Simulation summary

When Y$_2$ZnPt$_3$ (R-3m) (at the lattice parameters of Y$_2$ZnNi$_3$) is calculated with PBEsol+SOC, the DOS near E$_F$ (about ±0.2 eV) is 0.481 states/eV per atom.
When LaCuZnGa$_2$ (I-4m2) is calculated with HSEsol, the average volume per atom is 18.6 A^3/atom.
We ran r2SCAN on RbAuS$_2$ (P4/mbm) and found that its enthalpy of formation is -0.72 eV per atom.
When Cd2HgZnS4 (P-4m2) is calculated with AM05, the harmonic mean of the directional hole effective masses is 0.242 m_0.
We ran r2SCAN on RuCo$_2$NiSi$_8$ (P4/mmm) ((001) in-plane biaxial strain of +3%) and found that its DOS near E$_F$ (about ±0.4 eV) is 0.357 states/eV per atom and its mean in-plane normal stress in the tension-positive convention is 4.126 GPa.
We ran r2SCAN+D3(BJ) on Cs$_2$SnBrCl$_3$I$_2$ (Fmm2) and found that its average volume per atom is 36.3 A^3/atom.
When Ga$_2$AlBN$_4$ (P-42m) ((001) in-plane biaxial strain of +1.5%) is calculated with PBEsol, the lowest q = 0 optical phonon frequency ν$_{opt}$ (minus sign if imaginary) is 196.4 cm^-1, the mean κ$_{lat}$ (T = 300 K) is 72.16 W/(m·K), the lattice thermal conductivity perpendicular to the c axis at 300 K is 78.07 W/(m·K), the c-axis lattice thermal conductivity at 300 K is 60.33 W/(m·K) and the mean κ$_{lat}$ of the monoisotopic crystal at T = 300 K is 77.58 W/(m·K).
When In$_2$Al$_5$Sb$_7$ (I-4m2) is calculated with PBEsol (remark: doubtful), the static relative permittivity is 14.9.
We ran PBEsol+U on Eu$_2$FeH$_6$ (Fm-3m) and found that its average volume per atom is 10.6 A^3/atom.
When MgCdGe$_2$As$_4$ (I-4) is calculated with PET-OMat-S (machine-learned potential) (remark: without LO-TO splitting), the highest optical phonon frequency at Γ is 278 cm^-1.
When BaMgCu$_2$P$_2$ (P-3m1) is calculated with HSE06, the elastic stiffness coefficient c$_{44}$ is 38.96 GPa, the Voigt-Reuss-Hill Poisson ratio ν$_{VRH}$ is 0.270, the longitudinal sound speed in the polycrystalline material is 5.002 km s⁻¹, the transverse sound velocity v$_t$ of the polycrystalline aggregate is 2.807 km s⁻¹ and the θ$_D$ from the mean sound velocity is 349.6 K.
When ordered BaSn$_{0.5}$Ge$_{0.5}$ (C2) is calculated with r2SCAN, the a-axis length is 5.249 Å, the unit-cell edge length b is 12.33 Å, the cell parameter along the c axis is 4.526 Å, the ρ$_{calc}$ is 5.283 g/cm3, the mean distance to the closest neighbouring atom is 3.194 Å and the mean interatomic distance between tin and its 2 nearest neighbouring atoms is 2.823 Å.
When C$_3$Ge$_2$Si (Imm2) is calculated with GFN1-xTB (tight binding), the lowest q = 0 optical phonon frequency ν$_{opt}$ (minus sign if imaginary) is 148.2 cm^-1.
We ran PET-OMat-S (machine-learned potential) on fluorite-type SrCl$_2$ (Fm-3m) and found that its average volume per atom is 29.1 A^3/atom. Measurements on SrCl2 (Fm-3m) find a volume of 28.23 Å³/atom (diffraction).
We ran HSE06 on MgCN$_2$ (I-42d) and found that its computed bandgap is 5.46 eV.
We ran r2SCAN on CsGaPH (P3m1) and found that its harmonic mean of the directional hole effective masses is 0.670 m_0.